Computed values

Q: What does DFT (r2SCAN) give for Al2Cu (space group Pmmm)?
A: The volume is 14.2 Å³ per atom.
In the lab, Al2Cu (I4/mcm) shows a volume of 14.96 Å³/atom (diffraction).